Calculated properties

Ge1 Hf1 O7 Si1 Sn1 (space group P1) by optPBE-vdW => V/N 13.6 Å3/atom
Al1 Se4 W1 (space group Cmmm) by DFT-PBEsol => V/N 21.8 Å3/atom
Se1 Sn3 Sr1 Te3 (space group Amm2) by DFT-PBEsol => V/N 31.3 Å3/atom
ordered Zn₀.₂₅Cd₀.₇₅S₀.₂₅Se₀.₅Te₀.₂₅ (space group Cm), +2% [010] uniaxial strain by DFT-HSE06 => V/N 28.1 Å3/atom
Al2 Hf6 Pt1 (space group P-62m), under an applied pressure of 4 GPa by DFT-r2SCAN => V/N 19.6 Å3/atom
As3 Ga3 In1 N1 (space group Pm), under biaxial strain of +2% in the (010) plane by r²SCAN+D3(BJ) => V/N 20.9 Å3/atom
ZnSe (space group P3m1), +3% biaxial strain in the (0001) plane by Stillinger-Weber (force field) => V/N 23.6 Å3/atom; vs experiment: unstrained ZnSe (F-43m): volume = 22.76 Å³/atom (diffraction)
SrZnTeO5 (space group C2/c) by HISS => V/N 13.4 Å3/atom